Calculated properties

Calculations on CaMgS2 [R-3m] with an estimate of Ce³⁺'s light (r²SCAN+U ΔSCF and a learned potential's force constants, scaled to measurement) yield an estimated energy of Ce³⁺'s 5d-4f emission of 2.53 eV.
With HSE06, we obtain for LaBN2 [R-3c] a theoretical least direct gap of 3.09 eV and a theoretical band gap with spin-orbit coupling of 3.06 eV.
Calculations on Be2ZnCdTe4 [Pmn2_1] with r²SCAN+rVV10 yield a density of 5.51 g/cm³, an energy above competing phases of 31 meV/atom and a cohesive energy of 3.05 eV/atom.
Calculations on the neutral V_O defect in WLu2O6 [P321] with r2SCAN yield a change of the net moment by a vacancy of 0.00 μB.
Calculations on IrNiSb2 [P-3m1] with r2SCAN yield a density of 11.14 g/cm³, an energy above competing phases of 58 meV/atom, a cohesive energy of 4.48 eV/atom and a states at Fermi level of 0.42 per eV per atom.
With DD-r²SCANH, we obtain for LiC6H4O3N·H2O [P2_1/c] an excess of the least direct gap over the band gap by DD-r2SCANH of 0.15 eV.
With r2SCAN, we obtain for Sr2ZrSnO6 [P21/c] a volume of 13.6 Å³/atom.
Calculations on TaTi7Ni8O24 [R3] (double counting: following, kelvin: 600) with r²SCAN+DMFT at 600 K (remark: with mostly assumed scattering) yield a paramagnet's electronic thermal conductivity at 600 K by DMFT of 0.4 W/(m K).
With r2SCAN, we obtain for Ag3As2O6 [P63/mcm] a bulk modulus of 123 GPa.
With r2SCAN, we obtain for Ir3Al5Bi4O18 [P2] a volume of 12.9 Å³/atom.
With band alignment in G0W0 (on r²SCAN's bands), we obtain for the (11-24) surface of HfCdY2Rb4O8 [P312] (remark: about 0.5 eV less on a face of like energy; a learned potential puts a cut that couldn't be used 0.16 J/m² lower) an ionisation energy by G0W0 at the most stable face of 5.92 eV and an electron affinity by G0W0 of 0.64 eV.
Calculations on SiAs2O5 [P2_1] with HSEsol yield a formation energy of -1.86 eV/atom.
With r2SCAN, we obtain for MoLaSbO6 [P-1] a formation energy of -2.47 eV/atom.
With r2SCAN, we obtain for Ta16S31 [R3m] a formation energy of -1.18 eV/atom.
With r2SCAN, we obtain for Ir5FeLa4 [C2/m] a shear modulus of 21 GPa and a Young's modulus of 60 GPa.
Calculations on NiCo2Fe [F-43m] with r2SCAN yield a formation energy of 0.01 eV/atom.
Calculations on LaMg3Sb3 [R-3] with r²SCAN+rVV10 yield a bulk modulus of 43 GPa.
With r²SCAN+D4, we obtain for GaTeI [Pnma] a net magnetic moment of 0.00 μB/atom.
Calculations on Hf2CaSrO6 [P4_2mc] with r²SCAN+rVV10 yield a bulk modulus of 174 GPa.
With r2SCAN, we obtain for Al2Eu3Si3O12 [Ia-3d] a bulk modulus of 165 GPa.
With r²SCAN+rVV10, we obtain for Cd9Te7Se2 [F-43m] a volume of 33.1 Å³/atom.
With DD-r²SCANH with spin-orbit coupling, we obtain for Rb3BAs2 [Immm] a theoretical band gap of 2.73 eV.
With r2SCAN, we obtain for ZnAu2Co2Ti4 [I4/mmm] a formation energy of -0.35 eV/atom.
Calculations on the P_S defect in ZnMgS2 [F-43m] with r²SCAN, against HSE06's band edges yield a defect's acceptor level, above the valence-band top of 1.35 eV, a defect's deepest level, from the nearer band edge of 1.35 eV, a peak energy of the acceptor's emission of 1.69 eV and a defect's classical barrier to capture of 1.17 eV.